Calculations on anti-ReO3 Cu₃N (biaxial ε_∥ = +1.6%, (110) plane) with MACE-MPA-0 (machine-learned potential) yield an average volume per atom of 14 Å³ per atom. Experimentally, unstrained Cu3N (Pm-3m) has a volume of 13.87 Å³/atom (diffraction).

Calculations on Cs2LiOCl in P4/mmm with rSCAN yield a calculated bandgap of 2.4 eV.

With r2SCAN+D3(BJ)-ATM, we obtain for monoclinic Al₃InSc₂N₆ in Pm, monoclinic an average electron effective mass of 0.46 m_e.

With MACE-MPA-0+D3(BJ) (machine-learned potential), we obtain for ThNI in P4/nmm a lowest optical-branch frequency at the BZ center (negative for an imaginary mode) of 64.86 cm-1.

Calculations on cubic HfAg₃LiSe₄ in P4̄3m, cubic with SevenNet-l3i5+D3(BJ) (machine-learned potential) yield an average volume per atom of 25 Å³ per atom.

Calculations on rhombohedral PtRu₃Gd₂ in R3̄m, rhombohedral with DFT-r2SCAN (remark: doubtful) yield a v_t (polycrystal) of 1.920 km s⁻¹ and a θ_D^el of 245.3 K.

With DFT-r2SCAN, we obtain for tetragonal BiSn₂In₂Sb in P4̄m2, tetragonal (remark: doubtful: the cell and its end members may not have kept one structure) an alloy formation enthalpy from the F4̄3m parent compounds InSnBi and InSnSb of -2.256 meV per atom.

With PET-OMat-S (machine-learned potential), we obtain for Ba5AsP7 in Cm a Voigt–Reuss–Hill shear modulus of 17.24 GPa, an E_VRH of 44.03 GPa, a Hill-averaged Poisson ratio of 0.277, a v_L (polycrystal) of 3.720 km s⁻¹, a v_t (polycrystal) of 2.065 km s⁻¹ and a θ_D^el of 218.2 K.

Calculations on triclinic Cr₂MnSe₄ in P1̄, triclinic with DFT-PBEsol yield an incompressibility of 57 GPa.

With PET-MAD-S 1.6 (machine-learned potential), we obtain for MgSc3Cu2 in P4/mmm an incompressibility of 61 GPa.

Calculations on Li2SiSSe2 in Cmc21 (on the lattice of Li2GeSSe2) with rSCAN yield a calculated bandgap of 2.7 eV.

Calculations on Sn3GeSi6 in R3m with DFT-PBEsol yield a Voigt–Reuss–Hill shear modulus of 37.99 GPa, an E_VRH of 95.84 GPa, a C11 of 115.8 GPa, a C12 of 44.15 GPa, a C13 of 35.32 GPa and a C33 of 142.8 GPa.

With DFT-r2SCAN, we obtain for orthorhombic ScLu₃Te₃O₄ in Amm2, orthorhombic an average volume per atom of 19 Å³ per atom.

With PET-MAD-S 1.6 (machine-learned potential), we obtain for chalcopyrite TlCuTe₂ a C44 of 26.84 GPa, a Hill-averaged Poisson ratio of 0.323, a v_L (polycrystal) of 3.173 km s⁻¹, a v_t (polycrystal) of 1.622 km s⁻¹ and a θ_D^el of 171.6 K.

With DFT-r2SCAN, we obtain for chalcopyrite AgAlSe2 in I-42d an average volume per atom of 25 Å³ per atom. In the lab, it shows a volume of 23.83 Å³/atom (diffraction).

Calculations on W4CuAl3 in P3m1 with r2SCAN+SOC yield a ΔE_f of 0.2 eV per atom.